We ran LDA on Cu3Au-type InPt₃ and found that its volume is 15.7 Å³/atom. Experimentally, it has a volume of 15.86 Å³/atom (diffraction).

We ran LDA on AlBaGeH (P3m1) (-2.25% [0001] uniaxial strain) and found that its volume is 19.8 Å³/atom. In experiments on unstrained AlBaGeH (P3m1), the volume is 21.32 Å³/atom (300 K, diffraction).

We ran r²SCAN+SOC on an isolated sheet of SnS₂ (tin disulfide) and found that its lowest optical phonon at the zone centre (negative if imaginary) is 200.4 cm⁻¹.

When AlLa₂O₆Ru (P4/mmm) (at p = 2.5 GPa) is calculated with PBE, the density of states within about 0.2 eV of the Fermi level is 0.353 states/eV per atom.